DFT results

| Crystal | Space group | Case | Functional | Remark | Result | experimental value |
|---|---|---|---|---|---|---|
| orthorhombic Zr₃Ag₃Cd₂ | Pmm2, No. 25 | - | GGA-PBEsol | - | mean atomic volume 19.5 Å³/atom | - |
| tetragonal WMo₅ | P4/mmm, No. 123 | [001] axis strained by -2.4%, remaining dimensions unchanged | r²SCAN | - | density of states within about 0.2 eV of the Fermi energy 0.491 states/eV per atom | - |
| hcp lanthanum | - | (0001) biaxial strain, ε = -1.6% | GGA-PBEsol | without LO-TO splitting | highest phonon wavenumber at q = 0 (without LO–TO splitting) 81 cm⁻¹ | - |
| monoclinic cuprous aluminum tetrachloride | P2/m, No. 10 | - | PBE+D3(BJ) | - | shortest Cu nearest-neighbour distance 2.459 Å; longest Cu–neighbour distance in the first coordination sphere 2.623 Å | - |
| Fe3CoB4 | Pm | - | r²SCAN | - | magnetic moment per atom 0.67 μB/atom | - |
| tetragonal MnFePd₃Ni₃ | P4̄m2, No. 115 | (001) biaxial strain, ε = +0.5% | GGA-PBEsol | - | magnetic moment per atom 1.21 μB/atom | - |
| Be3CS | P3m1 | - | PET-MAD-S 1.6+D3(BJ) (machine-learned potential) | doubtful: it relaxed to a cell whose proportions differ from the given one's by over 8% | lowest q = 0 optical phonon frequency ν_opt (minus sign if imaginary) 132.8 cm⁻¹ | - |
| monoclinic ScGaO₃ | C2/m, No. 12 | - | GGA-PBE | - | mean atomic volume 12.2 Å³/atom | - |
| trigonal MgCd₃Zn₂S₆ | P3m1, No. 156 | ε_[11̄00] = +1.5%, uniaxial | HSE06@PBE | - | computed minimum direct band gap 2.234 eV | - |
| rhombohedral ordered K₀.₅Li₀.₅TaO₃ | R3, No. 146 | - | GGA-PBE | doubtful | hole effective mass mh* harmonically averaged over directions 2.464 m_e | - |
| MnFeP₂S₆ | - | 2D sheet | optB86b-vdW | - | WF 5.22 eV | - |
| hexagonal InC | P6₃/mmc, No. 194 | - | r²SCAN | - | density of states within about 0.2 eV of the Fermi energy 0.431 states/eV per atom; average vF 6.254 10⁵ m/s | - |
| rhombohedral GaAlO₃ | R3c, No. 161 | (0001) biaxial strain, ε = -1.6% | GGA-PBE | - | electron effective mass 0.33 m_e | - |
| monoclinic Ga₃Al₄P₂As₅ | Cm, No. 8 | (010) biaxial strain, ε = -2% | HSE06@PBE | - | computed energy band gap 1.78 eV | - |
| rhombohedral Y₆FeCo₂Ni₁₅ | R3m, No. 160 | - | GGA-PBE | - | enthalpy of formation -0.33 eV per atom | - |
| cubic Cu₅Zn₈ | I4̄3m, No. 217 | (001) biaxial strain, ε = +1% | PET-OMat-S (machine-learned potential) | - | mean atomic volume 13.6 Å³/atom | unstrained Cu5Zn8 (I-43m): volume 13.46 Å³/atom (diffraction) |
| CoTiF6 | P4/mmm | P4/mmm order with 67% unlike pairs | GGA-PBEsol | - | magnetic moment per atom 0.38 μB/atom | - |
| tetragonal AgBiO₂ | P4mm, No. 99 | - | SevenNet-l3i5 (machine-learned potential) | - | mean atomic volume 16.7 Å³/atom | - |
| rhombohedral Li₂NiMn₃O₈ | R3̄m, No. 166 | under biaxial strain of +1% in the (0001) plane, other dimensions fixed | r²SCAN | not the ground state | magnetic moment per atom 0.79 μB/atom | unstrained LiNi0.5Mn1.5O4 (alloy, spinel): saturation moment per atom 0.469 μB (4.2 K) |
| orthorhombic TaNbO₅ | Pmm2, No. 25 | - | GGA-PBE | - | hole effective mass mh* harmonically averaged over directions 2.049 m_e | - |
| PbSiO4 | Cmmm | - | GGA-PBEsol | - | mean atomic volume 10.8 Å³/atom | - |
| hcp magnesium | - | (112̄0) biaxial strain, ε = -2.4% | r²SCAN | doubtful | energy difference ΔE with respect to the unstrained lattice 7.494 meV atom⁻¹ | - |
| WMo | Cmmm | -3% biaxial strain in the (100) plane, other dimensions held | MACE-MPA-0 (machine-learned potential) | - | energy difference ΔE with respect to the unstrained lattice 79.38 meV atom⁻¹; direction-averaged in-plane stress σip (positive for tension) -29.10 GPa | - |
| cubic perovskite lead zirconate | - | relaxed from Pmmm | GGA-PBE | - | mass density 7.840 g/cm3; ⟨dNN⟩ 2.267 Å; cell length a 4.186 Å; closest interatomic contact involving lead 2.960 Å | density 7.9826 g/cm³ (cubic perovskite, 520 K, X-ray density from lattice constant), a = 4.161 Å (cubic perovskite, 520 K) |
| orthorhombic ScZrTaV | Pmm2, No. 25 | under biaxial strain of +2.25% in the (001) plane, other dimensions fixed | r²SCAN | - | density of states within about 0.2 eV of the Fermi energy 1.033 states/eV per atom; average vF 3.094 10⁵ m/s | - |
| orthorhombic ordered GeZr₀.₅Ti₀.₅O₃ | Pmm2, No. 25 | - | GGA-PBEsol | - | mean atomic volume 13.1 Å³/atom | - |
| kotoite (Mg₃B₂O₆) | - | - | GGA-PBEsol | - | longest B–neighbour distance in the first coordination sphere 1.399 Å | - |
| indium monosulfide | - | 2D sheet, +2.4% uniaxial strain along the shortest lattice vector | HSE | - | ionisation energy 6.86 eV | - |
| tetragonal yttrium nickel borocarbide | I4/mmm, No. 139 | - | revPBE | - | density of states within about 0.2 eV of the Fermi energy 0.475 states/eV per atom | - |
| trigonal Ta₂Zr₄CN₅ | P3m1, No. 156 | - | PET-OMat-S (machine-learned potential) | - | mean atomic volume 12.2 Å³/atom | - |
| rhombohedral ZrNbC₂ | R3̄m, No. 166 | ε_[0001] = +1.5%, uniaxial | SCAN | - | density of states at the Fermi energy 0.322 states/eV per atom; average vF 7.031 10⁵ m/s | - |
| PtSeTe | - | 2D sheet, -0.5% in-plane biaxial strain | PBE+D3(BJ) | doubtful | WF 4.95 eV | - |